Simulation summary

Within DFT-PBEsol, ZrHf5C3N3 in Cm, #8 is found to have a V/N of 11.9 A^3/atom.
SrCaSn2O6 (strontium calcium tin oxide) in Fm-3m, #225 was studied in WC, where its effective mass of electrons equals 0.18 m₀.
The (101) surface of ScV4N5 (scandium vanadium nitride) in P4/mmm, #123 (slab thickness = 8.5 Å) was studied in SevenNet-0 (machine-learned potential) (remark: doubtful: the cells may differ in a second way, such as a distortion that only some of them made, so their differences needn't come from the stated change), where its specific surface energy equals -0.42 J m-2.
A neutral S-on-Nb antisite in a sheet of NbS2 (36-atom cell, S-rich) was studied in PET-OMat-S (machine-learned potential), where its ΔEf equals 1.45 eV.
Within DFT-PBE, the (100) surface of PbMgO2 (lead magnesium oxide) in P4/nmm, #129 (slab thickness = 9.6 Å) is found to have an EA of 3.57 eV.
Within HSE06@PBE, the (111) surface of Cs2HfCl6 in Fm-3m (6.0 Å film) is found to have an E_vac − E_VBM of 7.83 eV.
HfZrO4 in Pmmn was studied in SevenNet-l3i5 (machine-learned potential), where its V/N equals 11.5 A^3/atom.
Within DFT (LDA), the (11-20) surface of In2PAs in P3m1, #156 (slab thickness = 6.3 Å) is found to have a specific surface energy of 0.67 J m-2.
Within PET-OMat-S (machine-learned potential), the Fe-Co-Pt-Ni compound FeCoPtNi in P4mm, #99 is found to have a G_Hill of 93.66 GPa, a Hill-averaged Young's modulus of 240.7 GPa, an elastic modulus C11 of 362.5 GPa, an elastic modulus C12 of 70.32 GPa, an elastic modulus C13 of 139.7 GPa and an elastic modulus C33 of 256.2 GPa.
An atomically thin sheet of Mo2S3Se in C2/m, #12 (layer number N = 1) was studied in HSE06@PBE, where its calculated bandgap energy equals 2.12 eV. As measured, Mo2S3Se (alloy, P63/mmc) has an optical gap of 1.79 eV (1 layer, photoluminescence).
Within DFT (LDA), the (100) surface of praseodymium oxide chloride in P4/nmm, #129 (slab thickness = 3.9 Å) is found to have an electronic density of states near the Fermi level (within about 0.2 eV) of 3.228 states/eV per atom, a spin polarization near EF of 100 % and a maximum site-projected spin moment of 1.895 μB.
scandium orthotantalate in I41md, #109 was studied in MACE-MPA-0 (machine-learned potential), where its G_Hill equals 87.18 GPa, its Hill-averaged Young's modulus equals 227.1 GPa, its elastic modulus C11 equals 391.3 GPa, its elastic modulus C12 equals 25.06 GPa, its elastic modulus C13 equals 125.5 GPa and its elastic modulus C33 equals 410.8 GPa.
Within DFT-PBE, AlNb2 in P63/mmc is found to have a calculated bandgap energy of 0.00 eV. Measurements on AlNb2 (phase not stated) find a band gap of 0 eV (metallic, no gap).
Within revPBE, Cu2NCl in C2, #5 is found to have an avg. Fermi velocity vF of 2.231 10⁵ m/s.
The (010) surface of diaspore (HAlO2) in Pnma (7.1 Å film) was studied in DFT-PBEsol, where its E_vac − E_VBM equals 6.54 eV.
Within DFT-PBE, Cd2InGa3O8 (cadmium indium gallium oxide) in R-3m, #166 is found to have a ΔEf of -1.56 eV atom⁻¹.
Within DFT-r2SCAN, a neutral Sn interstitial in SnSi2Ge3 in Cm (36-atom cell, from the pure elements) (remark: doubtful: it includes the strain energy of another functional's geometry) is found to have a ΔEf of 4.45 eV.
Ti3CN2 in C2/m, #12 was studied in DFT-PBEsol, where its lattice parameter along the a axis equals 5.179 Å, its unit-cell edge length b equals 8.992 Å and its lattice parameter c equals 2.994 Å.
The point defect H_O (site 1 of 3) in ditantalum pentoxide in Cmmm, #65 (1-in-20 replacement) was studied in DFT-PBE (remark: doubtful: it includes the strain energy of another functional's geometry), where its energy of substitution equals 4.28 eV.
Within DFT-PBEsol, the neutral point defect O_i in ScTaInC (scandium tantalum indium carbide) in P-6m2, #187 (relative to the pure elements, supercell of 32 atoms) is found to have a ΔEf of -3.74 eV.
Within DFT-PBEsol, the Ru-Rh-Ni-Al compound Ru2RhNiAl4 in Cmmm, #65 is found to have a lattice parameter along the a axis of 5.934 Å, a unit-cell edge length b of 11.66 Å, a lattice parameter c of 2.976 Å, a crystal density of 7.607 g cm⁻³, a mean distance to the closest neighbouring atom of 2.531 Å and an average bond length from Ni to its 14 closest atoms of 2.728 Å.
Within SCAN, the (110) surface of zinc-blende cadmium monosulfide (slab thickness = 10.5 Å) is found to have an E_vac − E_VBM of 6.24 eV. In the lab, CdS (phase not stated) shows an ionisation energy of 6.7 eV (single crystal, (110) face, 1x1 surface).
InGaAl2O6 in Cm was studied in DFT (LDA), where its hole effective mass (harmonic mean over directions) equals 1.032 m₀, its G_Hill equals 41.67 GPa, its Hill-averaged Young's modulus equals 114.3 GPa and its Γ-point frequency of the computational cell's topmost phonon branch equals 849.9 cm⁻¹.
An atomically thin sheet of ScGe2SbS5 in P3m1, #156 (layer number N = 1) was studied in DFT (LDA) (remark: doubtful), where its EA equals 5.67 eV.